First-principles data

orthorhombic ordered PbSe₀.₅S₀.₂₅Te₀.₂₅ (Cmmm, No. 65) was studied in r²SCAN, where its lattice parameter along the a axis equals 8.785 Å, its unit cell dimension b equals 12.43 Å, its cell length c equals 4.396 Å, its density equals 7.931 g/cc and its average nearest-neighbor distance equals 3.056 Å.
Within PBEsol, monoclinic PtCaAs₂O₈ (C2/m, No. 12) (remark: doubtful) is found to have a harmonic mean of the directional hole effective masses of 2.484 m₀.
monoclinic YAcNa₂Te₂S₂ (P2/m, No. 10) was studied in DD-RSH-CAM, where its computed E_gap equals 2.8 eV.
tetragonal TaTiBa₂O₆ (P4/mmm, No. 123) was studied in SCAN (remark: doubtful: it includes the strain energy of another functional's geometry), where its ΔE_f equals -3.4 eV per atom.
Within HSE06, ZnCl2 (I-42d) is found to have a computed E_gap of 5.5 eV.
Within HSE06, trigonal Ga₂LaBaGe₂ (P3̄m1, No. 164) is found to have an electronic DOS in a window of about ±0.2 eV centered on the Fermi energy of 0.463 states/eV per atom.
Within HSE06, tetragonal Zr₃Lu (P4/mmm, No. 123) is found to have an average volume per atom of 25 A^3/atom.
Sb2N4SeS3 (Cm) was studied in rVV10, where its electronic DOS in a window of about ±0.4 eV centered on the Fermi energy equals 0.371 states/eV per atom, its G_VRH equals 7.25 GPa, its Hill-averaged Young's modulus equals 19.03 GPa, its mixing energy relative to SbN₂Se₂ and SbN₂S₂ in the C2/m structure equals 1.472 meV atom⁻¹ and its Poisson's ratio ν_H in the Hill approximation equals 0.313.
rhombohedral BiYMn₂O₆ (R3, No. 146) (lattice fixed to that of Mg₂YBiO₆) was studied in PBEsol+U, where its total magnetic moment per atom equals 0.8 μB/atom.
Within PBEsol, InGa2P2As (I-4m2) (at 2 GPa) is found to have a computed min. direct gap of 0.847 eV.
Within PBEsol, tetragonal GaInCuNaTe₄ (I4̄, No. 82) is found to have an incompressibility of 38 GPa.
Within PBEsol, MgCd4Te5 (I-4m2) is found to have a lowest optical-branch frequency at the BZ center (negative for an imaginary mode) of 28.54 1/cm.
trigonal SnZr₂S₅Se (P3m1, No. 156) (at 1 GPa) was studied in r²SCAN+D3(BJ), where its lattice parameter along the a axis equals 3.671 Å, its cell length c equals 17.38 Å, its density equals 4.423 g/cc, its average nearest-neighbor distance equals 2.573 Å, its shortest Se–neighbor distance in the first coordination shell equals 2.677 Å and its longest Se bond length in the first coordination shell equals 2.677 Å.
Within AM05, layered hexagonal MoMgN₂ is found to have a computed min. direct gap of 1.655 eV.
Within HISS, hexagonal AuPt (P6₃/mmc, No. 194) is found to have an electronic DOS in a window of about ±0.2 eV centered on the Fermi energy of 0.364 states/eV per atom and a mean Fermi velocity ⟨v_F⟩ of 9.826 10⁵ m/s.
tetragonal AlInTi₂C (P4/mmm, No. 123) (lattice fixed to that of Sc₂InAlC) was studied in PBEsol, where its c-axis resistivity scaling figure of merit (ρ_0λ) equals 11.13 10⁻¹⁶ Ω m².
In the lab, SnSe2 (P-3m1) shows a band gap of 1.31 eV (indirect absorption edge at 5-300 K). Within DD-r²SCANH, orthorhombic stannic selenide (C222₁, No. 20) is found to have a computed E_gap of 2.1 eV.
Within PBEsol, monoclinic NbLa₂KO₆ (C2/m, No. 12) ((001) in-plane biaxial strain of +2%) (remark: without LO-TO splitting) is found to have a highest phonon wavenumber at q = 0 (without LO–TO splitting) of 779 1/cm.
Within MACE-MPA-0 (machine-learned potential), hexagonal Li₂Ni₃Ba (P6/mmm, No. 191) is found to have an incompressibility of 57 GPa.
rhombohedral Li₂RbSbBr₆ (R3̄, No. 148) was studied in DSH, where its computed E_gap equals 5.0 eV.
rhombohedral ordered Sc₀.₆₂₅Al₀.₃₇₅N (R3̄m, No. 166) was studied in r²SCAN0, where its average volume per atom equals 10 A^3/atom.
Within PBEsol, rhombohedral CrBiF₆ (R3̄, No. 148) (remark: doubtful: two programs disagree under PBEsol) is found to have an average volume per atom of 15 A^3/atom.
orthorhombic ordered Cd₀.₅Zn₀.₅Se₀.₅Te₀.₅ (I2₁2₁2₁, No. 24) (at 8 GPa) was studied in LDA, where its computed min. direct gap equals 0.728 eV.
triclinic BiTlLi₂I₄Br₂ (P1, No. 1) was studied in r²SCAN, where its computed min. direct gap equals 2.867 eV.
Within r²SCAN, orthorhombic PtCs₂F₂Br₂ (Pmm2, No. 25) (remark: without LO-TO splitting) is found to have a highest phonon wavenumber at q = 0 (without LO–TO splitting) of 446 1/cm.
rhombohedral HfSnO₃ (R3m, No. 160) was studied in SG4, where its average volume per atom equals 14 A^3/atom.
Within TM, rhombohedral Pt₃Ca₂Sb (R3̄m, No. 166) is found to have an average volume per atom of 20 A^3/atom.
Within PBEsol, monoclinic ZrLaBa₂O₆ (C2/m, No. 12) (-0.8% [010] uniaxial strain) (remark: without LO-TO splitting) is found to have a highest phonon wavenumber at q = 0 (without LO–TO splitting) of 675 1/cm.
orthorhombic MgCaBa (Imma, No. 74) was studied in PBEsol, where its ΔE_f equals 0.0 eV per atom.
Within PBEsol, hexagonal ordered BaAg₄Zn₀.₅Hg₀.₅ (P6̄m2, No. 187) is found to have a lowest optical-branch frequency at the BZ center (negative for an imaginary mode) of 43.19 1/cm.
Within HISS, tetragonal In₃NaP₂Te₂ (P4̄m2, No. 115) ((001) in-plane biaxial strain of -3%) is found to have a computed min. direct gap of 1.628 eV, a strain energy E_s of 12.96 meV atom⁻¹ and an average in-plane stress (σ_xx + σ_yy)/2 (tensile > 0) of -2.329 GPa.
trigonal ordered K₀.₅Na₀.₅AgSe (P3̄m1, No. 164) was studied in HSE06, where its average volume per atom equals 25 A^3/atom.